Calculated properties

hexagonal WZrS2Te2 in P-6m2 was studied in rVV10, where its a-axis length equals 3.381 Å, its unit-cell parameter c equals 14.23 Å, its ρ_calc equals 7.008 g/cm^3 and its average distance from each atom to its closest neighbor equals 2.731 Å.
Within LDA, TiO2(B) in C2/m is found to have a volume per atom of 11.5 Å3/atom. Experiment gives TiO2 (P42/mnm) a volume of 10.41 Å³/atom (diffraction).
A sheet of MoSnSe4 was studied in PBE, where its DOS within ~0.2 eV of E_F equals 0.581 states/eV per atom.
cubic BaF2 in Fm-3m was studied in PBEsol (remark: without LO-TO splitting), where its top zone-centre optical mode equals 248 cm⁻¹. In the lab, BaF2 (Fm-3m) shows a highest zone-centre phonon of 240.9 cm⁻¹ (fluorite, single crystal, 300 K, Raman spectroscopy).
α-PbO2-type SnO2 in Pbcn was studied in r2SCAN, where its lowest q = 0 optical phonon frequency ν_opt (minus sign if imaginary) equals 144.4 cm⁻¹, its ⟨ε_∞⟩ equals 4.211 and its directionally averaged long-wavelength refractive index equals 2.052. As measured, SnO2 (P42/mnm) has an electronic permittivity of 4.1 (approximate value) and a refractive index of 1.997 (at 589 nm).
Within PBEsol, tetragonal La2NiHfO6 in P4/mmm is found to have a theoretical bandgap energy of 0.00 eV.
hexagonal GeTe in P63/mmc was studied in LAK, where its G_Hill equals 29.00 GPa, its VRH Young's modulus equals 70.69 GPa, its isotropic Poisson ratio (VRH) equals 0.219, its longitudinal acoustic velocity (polycrystalline average) equals 3.754 km s⁻¹, its S-wave velocity of the polycrystalline material equals 2.252 km s⁻¹ and its Debye temperature (elastic) equals 241.2 K. In experiments on GeTe (R3m), the shear modulus is 20 GPa (resonant ultrasound spectroscopy at room temperature), the Young's modulus is 50.9 GPa (resonant ultrasound spectroscopy at room temperature), the Poisson's ratio is 0.27 (resonant ultrasound spectroscopy at room temperature) and the longitudinal speed of sound is 3437 m/s. In experiments on GeTe (rhombohedral, R3m), the transverse speed of sound is 1.959 km/s (ceramic, 300 K, ultrasonic flaw detector). In experiments on GeTe (trigonal, distorted NaCl, R3m), the Debye temperature is 205 K (calorimetric, 3-D Debye fit to heat capacity, 50 K to room temperature).
A sheet of InGe2SbS5 was studied in HSE06@PBE (remark: doubtful), where its conduction band minimum below the vacuum level equals 4.43 eV.
Within PBEsol, zincblende InAs (+1% axial strain in the [111] direction) is found to have a strain energy of 0.648 meV/atom and a uniaxial normal stress (compression negative) of 0.860 GPa.
TaMo5N6 in C2/m (-1.2% uniaxial strain along [010]) was studied in PET-MAD-S 1.6 (machine-learned potential), where its volume per atom equals 10.1 Å3/atom.
monoclinic HfZr4C2N3 in Cm was studied in PET-MAD-S 1.6 (machine-learned potential), where its G_Hill equals 156.1 GPa and its VRH Young's modulus equals 376.6 GPa.
L12 AgAu3 in Pm-3m was studied in PET-OMat-S (machine-learned potential) (remark: without LO-TO splitting), where its top zone-centre optical mode equals 143 cm⁻¹.